α-Be3N2 / DD-r2SCANH / computed band-gap energy 5.60 eV [experiment: Be3N2 (Ia-3): band gap = 3.8 eV (film, ellipsometry)]
stannite Cu2ZnGeS4 in I-42m / hybrid DFT (HSE06) / lattice contribution to the a-axis thermal conductivity at 300 K (HSE06 + BTE) 8.34 W m⁻¹ K⁻¹ / κL along b at 300 K (BTE, HSE06) 8.34 W m⁻¹ K⁻¹ / HSE06 lattice thermal conductivity κ_lat in the c direction at 300 K from the phonon Boltzmann equation 7.38 W m⁻¹ K⁻¹ / κ-weighted median phonon MFP (HSE06, BTE, 300 K) 150.4 nm / average isotopically pure lattice thermal conductivity at 300 K (BTE, HSE06) 8.10 W m⁻¹ K⁻¹ / fraction of the scattering of heat-carrying phonons arising from four-phonon (4ph) processes in an HSE06 Boltzmann transport calculation at 300 K 14.9 %